DFT results

- SnZrNi2 [#225]: GGA-PBE v_L 4.93 km/s, shear-wave speed 2.32 km/s, T_D 306 K; vs experiment: Debye temperature = 318 K (calorimetric, low-temperature specific heat)
- fergusonite NbLaO4 [#15]: B3LYP static ε_r 16; vs experiment: static permittivity = 20 (ceramic, microwave frequency)
- ZrCuCsS3 [#63]: revPBE unit cell dimension a 3.841 angstrom, b lattice parameter 15.964 angstrom, unit cell dimension c 9.952 angstrom; vs experiment: a = 3.781 Å (single crystal, 293 K, single-crystal X-ray diffraction, on the paper's own axes)
- NiB [#63]: r²SCAN ΔE_f -0.2 eV/atom; vs experiment: formation enthalpy = -46.4 kJ/mol (orthorhombic, 298 K)
- NaCl-type TmTe, 4f in valence: PBE0 ΔE_f -1.8 eV/atom
- Cu4O3 [I41/amd]: RPBE volume 13 Å^3/atom; vs experiment: volume = 12.09 Å³/atom (diffraction)
- Au2Er [#139]: HSE06+D3 volume 19 Å^3/atom; vs experiment: volume = 19.94 Å³/atom (diffraction)
- WB4 [#194]: r2SCAN+D3 volume 8 Å^3/atom
- tetragonal ErPO4: optB86b-vdW (remark: without LO-TO splitting) highest-frequency Γ mode without LO–TO splitting 1033 cm⁻¹; vs experiment: highest zone-centre phonon = 1060 cm⁻¹ (single crystal, 295 K, polarised Raman scattering)
- PbO-type FeTe: LDA volume 20 Å^3/atom; vs experiment: FeTe (P63/mmc): volume = 17.67 Å³/atom (diffraction)
- eta-Ni3Ti [#194]: revPBE volume 12 Å^3/atom; vs experiment: volume = 11.67 Å³/atom (diffraction)
- cotunnite-type PbBr2 [Pnma], on the r2SCAN+rVV10 structure: GLLB-SC theoretical electronic band gap 5.3 eV; vs experiment: band gap = 4.23 eV (from exciton spectrum)
- α-Cs3Sb2Cl9 [P321], on the r2SCAN+rVV10 structure: HISS theoretical electronic band gap 3.2 eV; vs experiment: optical gap = 2.96 eV (powder, diffuse reflectance)
- Ta4Ba5O15 [#164]: r2SCANh theoretical minimum vertical gap between the valence and conduction bands 4.48 eV
- CuCs2Cl4 [#62]: PBE+D3 ΔE_f -1.5 eV/atom
- spinel CdIn2O4 [Fd-3m]: r²SCAN cohesive energy (E_c) 4.14 eV/atom
- CdGdCsSe3 [#63]: revPBE+D3 ΔE_f -1.4 eV/atom
- IrS2 [#62], geometry optimized with r2SCAN: DD-r2SCANH with spin-orbit coupling theoretical electronic band gap 0.9 eV; vs experiment: optical gap = 0.9 eV (300 K, direct)
- cubic CaF2: r2SCANh clamped-ion dielectric permittivity ε(∞) 2.14; vs experiment: electronic permittivity = 2.04
- lacunar spinel GaV4Se8 [F-43m]: revPBE total magnetic moment per atom 0.4 μ_B/atom; vs experiment: GaV4Se8 (rhombohedral distorted lacunar spinel, R3m): saturation moment per atom = 0.06538 μB (1.8 K, SQUID magnetometry)
- rock-salt CaSe [Fm-3m]: revPBE+D3 C33 130 GPa, C44 26.9 GPa, C66 26.9 GPa
- Ba5(BO3)3F [Pnma]: GGA-PBEsol ΔE_f -3.0 eV/atom
- cubic perovskite NiKF3: vdW-DF3-opt2 orientation-averaged shear modulus G 43.1 GPa, orientation-averaged Young's modulus 111 GPa, orientation-averaged Poisson's ratio 0.283, C11 162 GPa, C12 46.3 GPa, C13 46.3 GPa; vs experiment: shear modulus = 45.6 GPa (perovskite, 298 K, Hill average of measured single-crystal constants, ultrasonic pulse), Poisson's ratio = 0.273 (perovskite, 298 K, Hill average of measured single-crystal constants, ultrasonic pulse)
- Al2FeO4 spinel: GGA-PBE volume 10 Å^3/atom; vs experiment: volume = 9.69 Å³/atom (diffraction)
- HfAu [P4/nmm]: vdW-DF3-opt2 ΔE_f -0.6 eV/atom
- PdCrO2 [R-3m]: revPBE+D3 B_0 174 GPa
- MoF5 [#12]: r2SCAN-L theoretical electronic band gap 0.7 eV
- VCuRb2S4 [#70], geometry from r2SCAN plus rVV10 nonlocal correlation: HSE theoretical minimum vertical gap between the valence and conduction bands 2.59 eV
- Cr3B4 [#71]: vdW-DF-cx volume 8 Å^3/atom; vs experiment: volume = 8.20 Å³/atom (diffraction)
- orthorhombic Mo2C: BLYP volume 13 Å^3/atom
- phenakite-type MoLi2O4: r²SCAN theoretical electronic band gap 4.8 eV
- monoclinic KClO3: HSE theoretical minimum vertical gap between the valence and conduction bands 7.40 eV; vs experiment: band gap = 8.0 eV (reflection and photoemission yield spectra)